crystal, space group, functional, formation energy [eV per atom], experiment
Ru2MnSb, Fm-3m, r²SCAN, -0.24, -
BN, F-43m, r2SCAN+D4, -1.37, "formation enthalpy -266.9 kJ/mol (powder, 298.15 K, fluorine bomb calorimetry)"
LiVPO4, P4122, r²SCAN, -2.46, -
CsHfF5, P4/mmm, r²SCAN, -3.80, -
SrCuTeF, P4/nmm, r2SCAN+rVV10, -2.14, -
SrPd, Pm-3m, GGA-PBE, -0.54, -
BiIrTe, Pmn21, GGA-PBEsol, -0.22, -
Y2InH2, I4/mmm, r²SCAN, -0.77, -
RbNa3(SO4)2, P-3m1, r2SCAN+rVV10, -2.00, -
Na2MoSe4, I-42m, r²SCAN, -0.79, -
CaHF, P42/mmc, r2SCAN+rVV10, -2.47, -
Na2GaAlSi2, P-6m2, r2SCAN+rVV10, -0.08, -
NaF, Cmme, r2SCAN+rVV10, -2.94, NaF (Fm-3m): formation enthalpy -574 kJ/mol (298 K)
MoI2F6, Fmmm, optB86b-vdW, -2.01, -
LiZrAs, Pnma, r²SCAN, -0.97, -
Mg3NiPd2Sn3, I-4m2, r²SCAN, -0.45, -